| crystal | symmetry | case | functional | result | measured |
|---|---|---|---|---|---|
| Sn$_{2}$SeS$_{3}$ | P$\bar{3}$m1 | freestanding sheet, 3-layer stack | LDA | calculated smallest direct gap 1.123 eV | - |
| GaP(110) | - | 9.6 Å thick | PBE+D3 | ionization energy 5.31 eV | ionisation energy = 5.95 eV ((110) face) |
| Pd$_{2}$PtCo$_{3}$O$_{6}$(100) | C2/m | 4.9 Å thick | GGA-PBE | work function 4.64 eV | - |
| CdCl2-type CoCl$_{2}$ | R$\bar{3}$m | freestanding sheet, 1L nanosheet | r2SCAN+rVV10 | ionization energy 6.90 eV | - |